Simulation summary

Formula & Space group & System & measured & Theory & Volume [Å³/atom] \\
\hline
K4Ni3O6 & P1 & - & - & r2SCAN+U & 16.2 \\
Ga$_{2}$Se$_{5}$ & #9 & - & - & optB86b-vdW & 25.1 \\
CaNb3O6 & Immm & - & - & r²SCAN & 12.2 \\
GaTiGe & #63 & - & - & r²SCAN & 15.8 \\
Ba2CoF6 & Cmce & - & - & r²SCAN & 15.1 \\
VRu$_{5}$Ca$_{24}$O$_{36}$ & #147 & - & - & r²SCAN & 12.7 \\
Al$_{2}$W$_{3}$GeSi$_{3}$ & #5 & - & - & r²SCAN & 14.2 \\
NiAg$_{2}$GeO$_{4}$ & #10 & - & - & r2SCAN+U & 11.9 \\
hematite (Fe$_{2}$O$_{3}$) & - & - & volume = 10.06 Å³/atom (diffraction) & r2SCAN+rVV10 & 9.9 \\
Al$_{12}$Th & #139 & - & - & r²SCAN & 17.3 \\
Ti3NbAl2C2 & P3m1 & - & - & PBEsol & 13.8 \\
Ho$_{2}$Ba$_{3}$O$_{6}$ & #139 & - & - & r²SCAN & 18.5 \\
Mn3O4 & I41/amd & - & volume = 11.21 Å³/atom (diffraction) & r²SCAN & 11.1 \\
HgC$_{3}$N$_{2}$H$_{6}$Cl$_{2}$ & #70 & - & volume = 11.42 Å³/atom (123 K, diffraction) & r2SCAN+rVV10 & 11.1 \\
LiZn2V3O8 & C2/m & - & - & r2SCAN+rVV10 & 10.1 \\
chalcopyrite InCuTe$_{2}$ & - & spin-restricted & InCuTe2 (I-42d): volume = 29.33 Å³/atom (diffraction) & r2SCAN+rVV10 & 29.8 \\
BaNiF4 & Cmc21 & - & volume = 14.59 Å³/atom (296 K, diffraction) & r²SCAN & 14.5 \\
1T-TiSe2 & P-3m1 & - & volume = 21.80 Å³/atom (diffraction) & vdW-DF-cx & 20.9 \\
AuRh$_{2}$La$_{2}$ & #127 & - & - & r²SCAN & 22.3 \\
Zr$_{3}$Hf$_{2}$N$_{4}$ & #12 & - & - & r²SCAN & 13.2 \\
HgSn7(SCN)8F8 & Cm & - & - & HSE06+D3 & 19.0 \\
ScSiTe3 & P21/m & - & - & r2SCAN+rVV10 & 28.9 \\
Sn$_{3}$BaS$_{4}$ & #6 & - & - & r²SCAN & 27.1 \\
MgLiBN$_{2}$ & #119 & - & - & r²SCAN & 12.6 \\